Computed values

Calculations on PdPtNi2O4 (C2/m, #12) (under biaxial strain of +2.4% in the (100) plane, other dimensions fixed) with PBE yield an electronic DOS in a window of about ±0.2 eV centered on the Fermi energy of 0.685 states/eV per atom. With r2SCAN, we obtain for B$_{2}$NSb (C2/m, No. 12) an electronic DOS in a window of about ±0.2 eV centered on the Fermi energy of 0.091 states/eV per atom. With PBE, we obtain for Ti$_{3}$VSi$_{4}$ (Pmmm, No. 47) an electronic DOS in a window of about ±0.2 eV centered on the Fermi energy of 0.647 states/eV per atom. Calculations on Mo$_{2}$TiHfCN$_{3}$ (P3m1, No. 156) (+3.6% uniaxial strain along [1-100]) with revTPSS yield an electronic DOS in a window of about ±0.2 eV centered on the Fermi energy of 0.621 states/eV per atom, an E$_{strained}$ − E$_{unstrained}$ of 13.24 meV atom⁻¹ and an axial stress under uniaxial loading (tensile positive) of 12.42 GPa. Calculations on platinum monosilicide (P6$_{3}$mc, No. 186) with PBE yield an electronic DOS in a window of about ±0.2 eV centered on the Fermi energy of 0.306 states/eV per atom and a mean Fermi velocity ⟨v$_{F}$⟩ of 9.637 10⁵ m/s. With PBE+D3(BJ), we obtain for Pd$_{2}$HfTe$_{4}$Se$_{2}$ (P3m1, No. 156) (+0.8% biaxial strain in the (0001) plane) an electronic DOS in a window of about ±0.2 eV centered on the Fermi energy of 0.479 states/eV per atom, an E$_{strained}$ − E$_{unstrained}$ of 1.082 meV atom⁻¹ and an average in-plane stress (tensile positive) of 0.885 GPa. Calculations on Sr2CrCoO6 (P4/mmm) with WC yield an electronic DOS in a window of about ±0.2 eV centered on the Fermi energy of 0.655 states/eV per atom, a spin polarization near the Fermi level of 31.35 % and a maximum spin magnetic moment on a single atom of 1.789 Bohr magnetons. With LDA, we obtain for ordered Zr$_{0.5}$Ti$_{0.5}$Ge (R-3m, No. 166) (-0.8% uniaxial strain along [0001]) an electronic DOS in a window of about ±0.2 eV centered on the Fermi energy of 0.275 states/eV per atom. Calculations on GeAs$_{2}$CTe$_{5}$ (P3m1, No. 156) with r2SCAN+rVV10 (remark: doubtful) yield an electronic DOS in a window of about ±0.2 eV centered on the Fermi energy of 0.149 states/eV per atom. With optB88-vdW, we obtain for ReTaS$_{4}$ (P-6m2, No. 187) (at 6 GPa) an electronic DOS in a window of about ±0.2 eV centered on the Fermi energy of 0.730 states/eV per atom. Calculations on La2TiCoS6 (Fm-3m) with r2SCAN (remark: doubtful) yield an electronic DOS in a window of about ±0.2 eV centered on the Fermi energy of 0.141 states/eV per atom, a spin polarization near the Fermi level of 94.08 % and a maximum spin magnetic moment on a single atom of 0.832 Bohr magnetons. With PBE, we obtain for NbHfN$_{2}$ (P-6m2, No. 187) (+1.5% biaxial strain in the (0001) plane, other dimensions held) an electronic DOS in a window of about ±0.2 eV centered on the Fermi energy of 0.392 states/eV per atom, a mean Fermi velocity ⟨v$_{F}$⟩ of 4.282 10⁵ m/s, an E$_{strained}$ − E$_{unstrained}$ of 10.51 meV atom⁻¹ and an average in-plane stress (tensile positive) of 9.736 GPa. With r2SCAN, we obtain for NaInO (P4/mmm, No. 123) an electronic DOS in a window of about ±0.2 eV centered on the Fermi energy of 0.196 states/eV per atom. Calculations on TiSnBa$_{2}$Se$_{6}$ (Pmm2, No. 25) with PW91 yield an electronic DOS in a window of about ±0.2 eV centered on the Fermi energy of 0.297 states/eV per atom. Calculations on Sn$_{2}$Cu$_{3}$Ni$_{3}$ (Pm, No. 6) (at 10 GPa) with PBE yield an electronic DOS in a window of about ±0.2 eV centered on the Fermi energy of 0.452 states/eV per atom. With LAK, we obtain for VTa$_{2}$N$_{3}$ (P-6, No. 174) (remark: doubtful) an electronic DOS in a window of about ±0.2 eV centered on the Fermi energy of 0.164 states/eV per atom. Calculations on Ga$_{5}$Co$_{2}$Ru$_{3}$ (R-3m, No. 166) (+3% biaxial strain in the (0001) plane, other dimensions held) with PBEsol (remark: doubtful) yield an electronic DOS in a window of about ±0.2 eV centered on the Fermi energy of 0.660 states/eV per atom. With r2SCAN, we obtain for GaBP$_{2}$ (P-3m1, No. 164) (on the lattice of AlBP2) an electronic DOS in a window of about ±0.2 eV centered on the Fermi energy of 0.281 states/eV per atom. Calculations on cobalt metal (Fm-3m, No. 225) with WC yield an electronic DOS in a window of about ±0.2 eV centered on the Fermi energy of 1.133 states/eV per atom, a mean Fermi velocity ⟨v$_{F}$⟩ of 3.785 10⁵ m/s, a spin polarization near the Fermi level of -73.26 %, a maximum spin magnetic moment on a single atom of 1.672 Bohr magnetons, an arithmetic mean of the Voigt and Reuss shear moduli of 109.6 GPa and a Young's modulus (Voigt–Reuss–Hill average) of 286.3 GPa. Experimentally, it has a Young's modulus of 199.7 GPa (β (fcc), 298 K). Experimentally, Co (cubic close-packed (fcc), nanocrystalline, Fm-3m) has an ordered moment of 1.8 μB (film, 21.6 nm, for Co, 300 K, SQUID magnetometry). Experimentally, Co (ε, hcp, P63/mmc) has a shear modulus of 77.3 GPa. With LDA, we obtain for In$_{2}$Cd$_{3}$ (P-3m1, No. 164) an electronic DOS in a window of about ±0.2 eV centered on the Fermi energy of 0.406 states/eV per atom. With PBE, we obtain for K2AuAlI6 (P4/mmm) an electronic DOS in a window of about ±0.2 eV centered on the Fermi energy of 0.088 states/eV per atom. Calculations on HfWO$_{4}$ (Cmmm, No. 65) with WC yield an electronic DOS in a window of about ±0.2 eV centered on the Fermi energy of 0.751 states/eV per atom. Calculations on CrNbSi (P-62m, No. 189) with PBE yield an electronic DOS in a window of about ±0.2 eV centered on the Fermi energy of 0.532 states/eV per atom. With PBE, we obtain for ordered NbAs$_{0.25}$P$_{0.75}$ (C2, No. 5) (-2.4% uniaxial strain along [010]) (remark: doubtful) an electronic DOS in a window of about ±0.2 eV centered on the Fermi energy of 0.120 states/eV per atom.